Calculated properties

r2SCAN+D4 gives pyrophanite (MnTiO3) (remark: without LO-TO splitting) a highest zone-center phonon of 671 cm-1. In the lab, MnTiO3 (R-3) shows a highest zone-centre phonon of 684 cm⁻¹ (ilmenite, ceramic, 300 K, Raman spectroscopy).
r2SCANh predicts that FeB-type YPt in Pnma, orthorhombic has a volume of 22.0 Å³/atom.
PBE+D3 gives Ba2CuTeO6 in C2/m, monoclinic a highest phonon at Γ with LO-TO splitting of 644 cm⁻¹.
optB88-vdW gives rhombohedral S in R-3 a calculated band gap of 1.80 eV. Measurements on S (native sulfur, Fddd) find a band gap of 2.6 eV (approximate).
vdW-DF-cx gives fcc Ir in Fm-3m a magnetic moment of 0.00 μB/atom.
hybrid DFT (HSE06) gives cubic KCoF3 a formation energy of -2.71 eV/atom.
rVV10 gives V2AlC MAX phase in P63/mmc a longitudinal speed of sound of 8.45 km/s, a transverse speed of sound of 5.18 km/s and a Debye temperature of 740 K. Measurements on it find a longitudinal speed of sound of 7.989 km/s (polycrystal, ultrasonic speeds of sound), a transverse speed of sound of 4913 m/s (211 MAX phase) and a Debye temperature of 681 K (211 MAX phase, calorimetric).
RPBE gives Co2FeGa in Fm-3m a magnetic moment of 1.26 μB/atom. When Co2FeGa (Fm-3m) is measured, the saturation moment per atom is 1.29 μB (at 4.2 or 5 K).
G0W0 from r2SCAN gives Mn2ZnAs2 in P-3m1, trigonal (based on the r2SCAN crystal structure) a calculated band gap of 0.87 eV.
BEEF-vdW predicts that wurtzite CdS in P63mc has a formation energy of -0.67 eV/atom. In the lab, it shows a formation enthalpy of -161.9 kJ/mol (greenockite, 298.15 K).
DFT (PBE) gives NaBaP3O9 in P2_12_12_1, orthorhombic a formation energy of -2.42 eV/atom.
B3LYP predicts that CoSb2O6 in P42/mnm has a volume of 11.6 Å³/atom. As measured, it has a volume of 11.14 Å³/atom (diffraction).
DFT (PBE) predicts that green phase BaTm2CuO5 has a formation energy of -2.73 eV/atom.
DFT (PBEsol) predicts that CoPt3 in Pm-3m, cubic has a lattice constant a of 3.831 Å. When it is measured, a = 3.831 Å (ordered Cu3Au type).
vdW-DF2 predicts that cubic SrF2 in Fm-3m, cubic has a longitudinal speed of sound of 5.17 km/s, a transverse speed of sound of 2.78 km/s and a Debye temperature of 358 K. Experimentally, SrF2 (Fm-3m) has a longitudinal speed of sound of 5.435 km/s (fluorite), a transverse speed of sound of 2.856 km/s (fluorite, 295 K, Hill average of single-crystal constants, ultrasonic pulse) and a Debye temperature of 380 K.
DFT (r2SCAN) gives WOCl4 in I4 a cohesive energy of 4.04 eV per atom.